Task: estimate the DFT (LDA) result for TaNbO5 (Pmn21) (+1.5% biaxial strain in the (001) plane).
Answer: cell length a 3.868 Å, unit cell dimension b 3.926 Å, c lattice constant 12.74 Å, density 6.075 g/cc, average distance from each atom to its closest neighbor 1.880 Å and minimum distance from Nb to its nearest neighbors 1.796 Å

Q: What does DFT-PBE give for TaCrCu6 (P21/m)?
A: The cell length a is 4.468 Å, the unit cell dimension b is 5.477 Å, the c lattice constant is 8.609 Å and the interaxial angle β in the conventional cell is 90.00 degrees.

Q: What does rev-vdW-DF2 give for Pt3S2Se4 (C2/m, #12) (uniaxially strained by -1.6% along [010])?
A: The cell length a is 12.19 Å, the unit cell dimension b is 3.649 Å, the c lattice constant is 8.191 Å, the density is 8.851 g/cc, the average distance from each atom to its closest neighbor is 2.460 Å and the minimum distance from S to its nearest neighbors is 2.409 Å.

Task: estimate the DFT-PBEsol result for Y3AlO6 (R3, #146).
Answer: cell length a 5.520 Å, c lattice constant 14.17 Å, density 5.191 g/cc, average distance from each atom to its closest neighbor 2.031 Å, minimum distance from O to its nearest neighbors 1.938 Å and d_max from O to its first coordination shell 2.359 Å

Q: What does DFT-PBEsol give for Na2PF (P3)?
A: The cell length a is 6.547 Å, the c lattice constant is 6.022 Å, the density is 2.138 g/cc, the average distance from each atom to its closest neighbor is 2.184 Å, the minimum distance from P to its nearest neighbors is 1.900 Å and the d_max from P to its first coordination shell is 2.078 Å.

Q: What does PBE+D3(BJ) give for SnCuO2 (P4mm, #99) (pressure: 4 GPa)?
A: The cell length a is 3.879 Å, the c lattice constant is 3.570 Å, the density is 6.622 g/cc, the average distance from each atom to its closest neighbor is 2.037 Å and the ⟨d⟩ from the Cu site to its 4 NNs is 1.965 Å.

Task: estimate the DFT-PBEsol result for ordered Sn2.5Ge0.5C2 (R3m, #160).
Answer: cell length a 3.523 Å, c lattice constant 50.56 Å, density 6.548 g/cc, average distance from each atom to its closest neighbor 2.233 Å, minimum distance from Sn to its nearest neighbors 2.159 Å and d_max from Sn to its first coordination shell 2.237 Å

Q: What does DFT-r2SCAN give for ordered MoSi0.5Ge1.5 (Pm, #6) (pressure: 10 GPa)?
A: The cell length a is 6.164 Å, the unit cell dimension b is 3.368 Å, the c lattice constant is 8.417 Å, the density is 8.323 g/cc, the average distance from each atom to its closest neighbor is 2.524 Å and the minimum distance from Ge to its nearest neighbors is 2.455 Å.

Q: What does PBE+D3(BJ) give for ordered SnSSe0.5Te0.5 (P3m1, #156) (P3m1 ordering, 40% unlike pairs)?
A: The cell length a is 3.801 Å, the c lattice constant is 11.99 Å, the density is 5.625 g/cc and the average distance from each atom to its closest neighbor is 2.695 Å.

Task: estimate the DFT-r2SCAN result for MgAg2Cd (Fm-3m).
Answer: cell length a 6.640 Å, density 7.996 g/cc and average distance from each atom to its closest neighbor 2.875 Å
As measured, MgAg2Cd (Fm-3m) has a = 6.639 Å (diffraction).

Task: estimate the DFT-r2SCAN result for ordered SrZr0.5Ti0.5O3 (I4/m, #87) (uniaxially strained by +0.5% along [001]).
Answer: cell length a 5.634 Å, c lattice constant 8.145 Å, density 5.270 g/cc, average distance from each atom to its closest neighbor 2.108 Å, minimum distance from Ti to its nearest neighbors 1.961 Å and d_max from Ti to its first coordination shell 1.980 Å

Q: What does PBE+D3(BJ) give for ordered WSe1.5Te0.5 (P3m1, #156) (P3m1 ordering, 6% unlike pairs)?
A: The cell length a is 3.333 Å, the c lattice constant is 13.03 Å, the density is 9.699 g/cc and the average distance from each atom to its closest neighbor is 2.570 Å.

Q: What does DFT-PBE give for Si2GeSn (P3m1)?
A: The cell length a is 4.110 Å, the c lattice constant is 6.795 Å, the density is 4.134 g/cc and the average distance from each atom to its closest neighbor is 2.452 Å.

Q: What does DFT-r2SCAN give for ordered Cd0.5Hg0.5Se0.25Te0.75 (R3m, #160)?
A: The cell length a is 4.582 Å, the c lattice constant is 44.67 Å, the density is 6.673 g/cc, the average distance from each atom to its closest neighbor is 2.772 Å, the minimum distance from Te to its nearest neighbors is 2.823 Å and the d_max from Te to its first coordination shell is 2.845 Å.

Q: What does DFT-r2SCAN give for TiTaWVC2 (Pm, #6)?
A: The cell length a is 5.208 Å, the unit cell dimension b is 3.027 Å, the c lattice constant is 9.508 Å, the density is 10.81 g/cc, the average distance from each atom to its closest neighbor is 2.097 Å and the interaxial angle β in the conventional cell is 90.44 degrees.

Q: What does DFT-PBEsol give for Ba2YNbO6 (Fm-3m, #225)?
A: The cell length a is 8.423 Å, the density is 6.140 g/cc and the average distance from each atom to its closest neighbor is 2.211 Å.
In experiments on Ba2YNbO6 (Fm-3m), a = 8.441 Å (X-ray powder diffraction) and the density is 6.11 g/cm³.

Q: What does DFT-PBEsol give for CuSe (F-43m)?
A: The cell length a is 5.415 Å, the density is 5.962 g/cc and the average distance from each atom to its closest neighbor is 2.345 Å.
Measurements on CuSe (P63/mmc) find a density of 6 g/cm³.

Task: estimate the DFT-PBEsol result for Nd2CuO4 (I4/mmm) (-0.75% biaxial strain in the (001) plane).
Answer: cell length a 3.863 Å, c lattice constant 11.80 Å, density 7.846 g/cc, average distance from each atom to its closest neighbor 2.136 Å, minimum distance from Nd to its nearest neighbors 2.289 Å and d_max from Nd to its first coordination shell 2.587 Å
Experiment gives unstrained Nd2CuO4 (tetragonal T' structure, I4/mmm) a = 3.944, c = 12.169 Å (single crystal, neutron diffraction). Experiment gives unstrained Nd2CuO4 (tetragonal, I4/mmm) a density of 7.3 g/cm³.

Q: What does DFT-PBEsol give for Ga2AlInAsBi3 (Cm, #8) (uniaxially strained by +1% along [010])?
A: The cell length a is 14.74 Å, the unit cell dimension b is 4.450 Å, the c lattice constant is 7.646 Å, the density is 6.614 g/cc, the average distance from each atom to its closest neighbor is 2.632 Å and the minimum distance from Al to its nearest neighbors is 2.578 Å.

Q: What does PBE+U give for GdAl3C3 (P63/mmc)?
A: The cell length a is 3.451 Å and the c lattice constant is 17.46 Å.

Task: estimate the DFT-PBE result for K2CuBiBr6 (Fm-3m, #225).
Answer: cell length a 11.05 Å, density 4.081 g/cc, average distance from each atom to its closest neighbor 2.924 Å, minimum distance from Cu to its nearest neighbors 2.648 Å and d_max from Cu to its first coordination shell 2.648 Å

Q: What does PBE+U give for KLi3Fe4F12 (Pm)?
A: The cell length a is 5.471 Å, the unit cell dimension b is 8.078 Å, the c lattice constant is 5.590 Å and the interaxial angle β in the conventional cell is 90.90 degrees.

Task: estimate the rev-vdW-DF2 result for CdSnS2 (P4mm, #99).
Answer: cell length a 5.030 Å, c lattice constant 3.856 Å, density 5.026 g/cc, average distance from each atom to its closest neighbor 2.645 Å, minimum distance from Sn to its nearest neighbors 2.821 Å and d_max from Sn to its first coordination shell 2.821 Å

Q: What does DFT-r2SCAN give for HfZr3CN3 (R3m, #160) (uniaxially strained by +1.5% along [1-100])?
A: The cell length a is 3.287 Å, the c lattice constant is 31.80 Å, the density is 8.551 g/cc, the average distance from each atom to its closest neighbor is 2.277 Å, the minimum distance from C to its nearest neighbors is 2.293 Å and the d_max from C to its first coordination shell is 2.317 Å.